First-principles data

Formula  Symmetry  Case  Method  Remark  Result  observed
NaMoO2  R-3m  -  PBEsol  -  volume per atom 10.2 Å³ per atom  -
MnFePtNi  P3m1  -  PBEsol  doubtful  density of states within about 0.2 eV of the Fermi energy 0.990 states/eV per atom; Fermi-surface average of v_F 3.092 10⁵ m/s; spin polarization near the Fermi level 9.21 %; largest on-site spin moment 1.696 Bohr magnetons; free-carrier plasma energy averaged over all directions 5.472 eV; bare in-plane plasma frequency ω_p,ab 6.212 eV  -
defect chalcopyrite HgGa2Se4  I-4  -2% biaxial strain in the (001) plane  r2SCAN  -  volume per atom 25.7 Å³ per atom  -
diarsenic trioxide  #56  -  HSE03  -  computed minimum vertical band gap 3.775 eV  As2O3 (monoclinic, P21/c): band gap = 4.0 eV
Ti3Hf3C4Si2  P3m1  -  PBEsol  -  density 8.321 g/cm³; average distance from each atom to its closest neighbor 2.269 Å; lattice parameter along the a axis 3.162 Å; c-axis length 18.05 Å; average first-shell bond length around the Hf site 2.245 Å  -
cerium orthovanadate  #141  -  PBE  doubtful  density of states within about 0.4 eV of the Fermi energy 0.763 states/eV per atom; spin polarization near the Fermi level 85.35 %  -
zinc-blende beryllium telluride  -  -  PET-OMAD-S (machine-learned potential)  -  isotropic shear modulus μ (Hill approximation) 38.43 GPa; Young's modulus (Voigt–Reuss–Hill average) 94.54 GPa; elastic stiffness coefficient c11 94.59 GPa; elastic stiffness coefficient c12 40.26 GPa; elastic stiffness coefficient c44 48.49 GPa; VRH Poisson's ratio 0.230  BeTe (F-43m): C11 = 89 GPa (film, Raman frequencies of folded acoustic phonons)
VSnS4  P2/m  -  PBE+D3(BJ)  not the ground state  density of states within about 0.4 eV of the Fermi energy 0.511 states/eV per atom; largest on-site spin moment 0.805 Bohr magnetons  -
Cs2RbV2F9  #194  -  PBE+U  -  largest on-site spin moment 1.890 Bohr magnetons  -
SnBiF  P3m1  -  PET-MAD-S 1.6 (machine-learned potential)  doubtful: it includes the strain energy of another functional's geometry  E_f -0.74 eV/atom  -
LiAsSe2  #8  -  MACE-MPA-0+D3(BJ) (machine-learned potential)  -  E_f -0.61 eV/atom  -
InVC2  #156  P3m1 order with 50% unlike pairs  SevenNet-l3i5 (machine-learned potential)  doubtful: a label or description may not fit the structure that was computed  E_f 0.70 eV/atom  -
MnFe6Co  #139  -  r²SCAN+rVV10  doubtful  volume per atom 11.8 Å³ per atom  -
InBAl2As4  #6  -2.4% uniaxial strain along [100]  LDA  doubtful  electron band mass 0.26 m_0  -
Si5Ge2Sn3  #8  +2% biaxial strain in the (001) plane  PBEsol  doubtful: the k-mesh, or the interpolation on it, may be too coarse  density of states within about 0.2 eV of the Fermi energy 0.075 states/eV per atom  -
KSbO2  R-3m  -  SCAN  doubtful: the gap is so narrow that the bands may be inverted  electron band mass 0.37 m_0  -